Simulation summary

Q: What does MS2 give for Hf1 N4 Zr3 (Cmmm, orthorhombic) (+2.25% shear deformation between [100] and [001])?
A: The density of states within about 0.2 eV of the Fermi level is 0.331 states/eV per atom.

Task: estimate the DFT-PBE result for Mo1 Nb1 W2 (P4mm, tetragonal).
Answer: density of states within about 0.2 eV of the Fermi level 0.447 states/eV per atom and mean Fermi velocity 7.359 10⁵ m/s

Task: estimate the DFT-PBE result for Co1 Mn1 Pd1 (P3m1, trigonal).
Answer: density of states within about 0.2 eV of the Fermi level 1.249 states/eV per atom, mean Fermi velocity 2.428 10⁵ m/s, spin polarisation near the Fermi level -56.62 % and largest spin moment on one atom 3.495 μB

Q: What does DFT-PBEsol give for Hg1 Sn3 (P6_3/mmc, hexagonal) (remark: doubtful: the k-mesh, or the interpolation on it, may be too coarse)?
A: The density of states within about 0.2 eV of the Fermi level is 0.453 states/eV per atom.

Task: estimate the WC result for fluorite-type PtAl2 (with the lattice vectors of PtGa2).
Answer: density of states within about 0.2 eV of the Fermi level 0.397 states/eV per atom and mean Fermi velocity 9.946 10⁵ m/s

Q: What does DFT-PBEsol give for Fe3CoPtNi (P4mm) (+1% biaxial strain in the (001) plane)?
A: The density of states within about 0.2 eV of the Fermi level is 0.972 states/eV per atom, the spin polarisation near the Fermi level is -65.01 %, the largest spin moment on one atom is 2.783 μB, the energy relative to the unstrained cell is 1.098 meV/atom and the mean in-plane stress, positive in tension is 1.519 GPa.

Experiment gives Co (Fm-3m) a Young's modulus of 199.7 GPa (β (fcc), 298 K) and a C11 of 225 GPa (298 K). Experiment gives Co (P63/mmc) a shear modulus of 76.3 GPa.
Task: estimate the DFT-PBEsol result for face-centered cubic Co.
Answer: density of states within about 0.2 eV of the Fermi level 1.123 states/eV per atom, mean Fermi velocity 3.859 10⁵ m/s, spin polarisation near the Fermi level -73.32 %, shear modulus (Hill average) 117.9 GPa, Young's modulus (Hill average) 304.7 GPa and elastic constant C11 336.9 GPa

Q: What does revPBE give for C2 Nb1 V1 (P-6m2, hexagonal)?
A: The density of states within about 0.2 eV of the Fermi level is 0.546 states/eV per atom and the mean Fermi velocity is 3.923 10⁵ m/s.